Formula	Symmetry	System	Functional	Remark	Result	measured
tetragonal CaPbF4	P4/nmm, no. 129	-	PBE+D3(BJ)	-	ΔH_f -2.99 eV per atom	-
triclinic PdPtTe4O10	P-1, no. 2	-	rVV10	without LO-TO splitting	top zone-centre optical mode 708 cm-1	-
Zr2HfTiO8	Immm	+1.6% biaxial strain in the (001) plane	GGA-PBEsol	-	hole effective mass m_h* harmonically averaged over directions 1.999 m_e; energy difference ΔE with respect to the unstrained lattice 10.45 meV per atom; avg. in-plane stress (+ = tension) 8.766 GPa	-
monoclinic ordered Hf0.25Ti0.75O2	C2/m, no. 12	uniaxially strained by +1.5% along [001]	GGA-PBE	-	distance from titanium to the furthest atom in its first coordination sphere 2.052 Å; mean lateral strain ε_lat -0.539 %	-
Li2TaNbO6	R3	+1.5% biaxial strain in the (10-10) plane	RPBE	-	energy difference ΔE with respect to the unstrained lattice 2.239 meV per atom; avg. in-plane stress (+ = tension) 1.901 GPa	-
orthorhombic Ta3Mo5	Pmmm, no. 47	-3% (010) biaxial strain	GGA-PBEsol	-	volume per atom 15.6 Å³/atom	-
trigonal GeSSe	P3m1, no. 156	-	PBE+D3(BJ)	-	compression modulus 40 GPa	-
Sc2S2Se	I-4m2	at 3 GPa	DFT-LDA	-	volume per atom 22.0 Å³/atom	-
trigonal Ti2CrN3	P-3m1, no. 164	-	DFT-LDA	-	near-Fermi-level density of states (DOS, window half-width ≈ 0.2 eV) 0.524 states/eV per atom; electron spin polarization in an energy window around E_F 19.60 %; maximum local spin moment 1.790 Bohr magnetons	-
rhombohedral ScInGa2O6	R3, no. 146	-	GGA-PBEsol	-	volume per atom 10.8 Å³/atom	-
monoclinic ZrO2	P21/c	-1% uniaxial strain along [001]	SevenNet-0 (machine-learned potential)	-	volume per atom 12.1 Å³/atom	unstrained ZrO2 (P21/c): volume = 11.88 Å³/atom (diffraction)
Zn3S2Te	I-4m2	-	WC	without LO-TO splitting	top zone-centre optical mode 313 cm-1	-
trigonal VSe2	P-3m1, no. 164	-	MS2	doubtful	net spin moment 0.33 μ_B/atom	-
2H-SiC	P63mc	-	GGA-PBE	-	average electron effective mass 0.36 m_e	SiC (α, wurtzite, P63mc): electron mass = 0.6 m_e
rhombohedral ordered PbTe0.5S0.5	R-3m, no. 166	uniaxially strained by -1% along [11-20]	mBJ	-	calculated minimum direct band gap 1.020 eV	-
γ-MgH2	-	-1% (001) biaxial strain	GGA-PBE	-	hole effective mass m_h* harmonically averaged over directions 1.283 m_e; energy difference ΔE with respect to the unstrained lattice 0.747 meV per atom; avg. in-plane stress (+ = tension) -1.046 GPa	-